the Ta2TiC3 (103) surface (No. 71) was studied in PET-MAD, on structures that it relaxed and DFT didn't (remark: on (103), nearest to C and Ta), where its dissociation barrier of adsorbed H2O (MLIP, on MLIP-relaxed structures) equals 0.60 eV, its MLIP transition-state energy for H2O dissociation on MLIP-relaxed structures equals -0.10 eV and its dissociative adsorption energy of H2O with fragments on neighboring sites, relaxed and evaluated with a machine-learned potential equals -0.78 eV.

Within DFT (r2SCAN), IrTa2 (No. 136) is found to have a G of 131 GPa and an E of 340 GPa.

NbRbOI4 (No. 5) was studied in hybrid DFT (HSE06), where its calculated VBM–CBM gap equals 1.71 eV.

Within DFT (r2SCAN), the (101) surface of La2Pd2Al (C2/c) is found to have a surface energy of 0.99 J m-2.

Within DFT (r2SCAN), CeAsS (No. 62) is found to have an atomic volume of 23.0 Å³ per atom.

The (213) surface of W5Si3 (I4/mcm) was studied in DFT (r2SCAN), where its electron work function equals 4.56 eV.

GaSb was studied in hybrid DFT (HSE06), where its calculated minimum direct energy gap equals 0.88 eV and its calculated band gap including spin-orbit coupling equals 0.64 eV. When GaSb (F-43m) is measured, the band gap is 0.75 eV (zincblende, 300 K) and the band gap is 0.7 eV (sphalerite).

WC-type HfS was studied in r2SCAN+rVV10, where its formation enthalpy equals -1.74 eV/atom.

Within DFT (r2SCAN), WIr6Sc17O36 (No. 1) (remark: the magnetic order is undecided) is found to have a net magnetic moment μ of 0.05 μB per atom.

Within hybrid DFT (HSE06), Be2PH (No. 166) is found to have a calculated minimum direct energy gap of 3.32 eV, a density of 1.73 g/cc and a formation energy with respect to competing phases of 119 meV per atom.

A dilute Ag solute in YTa2N4 (Cmcm) was studied in DFT (PBEsol), where its E_sol(Ag_Y) equals 2.65 eV, its heat of solution of silver on the yttrium sublattice at the solubility limit equals 2.65 eV and its volume change per Ag atom substituting for Y equals 0.7 Å3.

Within r2SCAN+rVV10, the (0001) surface of 2H-WS2 (P63/mmc) is found to have an E_vac − E_CBM (semilocal DFT) of 4.20 eV and an IE (semilocal DFT) of 5.29 eV. In the lab, WS2 (R3m) shows an electron affinity of 3.62 eV (film, 1 layer, inverse photoemission with UPS) and an ionisation energy of 5.74 eV (film, 1 layer).